First-principles data

Within PET-OMAD-S (machine-learned potential), CaSnSe2 in R-3m is found to have a lowest optical phonon frequency at Γ (imaginary shown as negative) of 66.90 1/cm.
Within PBEsol, Sc2LaSi6 in P6/mmm is found to have a volume of 18.0 A^3/atom.
Within r²SCAN, Ti2HfSn in Cmcm is found to have a volume of 19.0 A^3/atom.
In the lab, Ga2O3 (C2/m) shows a volume of 10.44 Å³/atom (273 K, diffraction). beta-Ga2O3 in C2/m was studied in PBEsol, where its volume equals 10.6 A^3/atom.
Within PBEsol, TaIrGe in F-43m (on the lattice of TaIrSi) is found to have a calculated smallest valence-to-conduction band gap at the same k-point of 1.593 eV.
TeS2 in C2 (+2.4% biaxial strain in the (100) plane) was studied in OFR2, where its calculated smallest valence-to-conduction band gap at the same k-point equals 1.238 eV.
Within vdW-DF-C09, GeSi3 in R-3 (-0.5% biaxial strain in the (0001) plane) is found to have a D(E) averaged from about 0.2 eV below to about 0.2 eV above EF of 0.098 states/eV per atom.
Within r²SCAN, ordered Mg0.5Zn0.5S in P-4m2 is found to have a formation energy from the elements of -1.30 eV atom⁻¹.
Within HSE12s+SOC, ScPd5Sb in P4/mmm is found to have a volume of 17.0 A^3/atom.
MgZn6In in P-6m2 was studied in r²SCAN, where its calculated energy gap equals 0.00 eV.
Within r²SCAN, WMoPtAl9 in P312 is found to have a volume of 15.1 A^3/atom.
BaIn2O2 in I41/amd (on the lattice of BaAu2O2) was studied in HSE06, where its lowest optical phonon frequency at Γ (imaginary shown as negative) equals -344.3 1/cm.
MgCdZn2O4 in R3m was studied in PBEsol, where its elastic constant C13 equals 95.36 GPa, its elastic constant C33 equals 198.5 GPa, its elastic constant C44 equals 23.14 GPa, its ν_VRH equals 0.386, its longitudinal sound velocity vl (polycrystalline) equals 5.536 km/s and its transverse sound velocity vt of the polycrystalline aggregate equals 2.389 km/s.
Within PBEsol, TiNbSnC in P-3m1 is found to have a D(E) averaged from about 0.2 eV below to about 0.2 eV above EF of 0.476 states/eV per atom, a polycrystalline shear modulus in the Voigt-Reuss-Hill approximation of 93.98 GPa, a Young's modulus (Voigt–Reuss–Hill average) of 235.1 GPa, an elastic constant C11 of 269.8 GPa, an elastic constant C12 of 99.87 GPa and an elastic constant C13 of 99.65 GPa.
RuIrGeSi in P4mm was studied in LDA, where its volume equals 13.3 A^3/atom.
Within HSEsol+SOC, BaPtZn2Si in I4mm is found to have a volume of 20.1 A^3/atom.
Within HSE06, ordered Cs0.5KRb0.5AuP in Pm (-2% biaxial strain in the (001) plane) is found to have a lowest optical phonon frequency at Γ (imaginary shown as negative) of 39.60 1/cm.
tetragonal SiS2 in I-42d (+1.6% biaxial strain in the (110) plane) was studied in HSE06, where its calculated smallest valence-to-conduction band gap at the same k-point equals 4.409 eV.
SrPbF6 in P312 was studied in r²SCAN (remark: doubtful), where its harmonic average of the effective mass of holes over crystal directions equals 6.753 m_e.
MgPb2SnSe4 in C2/m (at 1 GPa) was studied in PBEsol (remark: without LO-TO splitting), where its highest optical phonon frequency at Γ equals 205 1/cm.
K2YInO4 in P2/m was studied in PBEsol, where its formation energy from the elements equals -2.21 eV atom⁻¹.
PdNb2S4TeSe in Cm was studied in LDA, where its calculated energy gap equals 0.00 eV.
Within r²SCAN, AgGa3As2Te2 in P-4m2 (remark: without LO-TO splitting) is found to have a highest optical phonon frequency at Γ of 258 1/cm.
Within PBEsol, In5GaAs3Bi3 in P3m1 is found to have a formation energy from the elements of -0.01 eV atom⁻¹.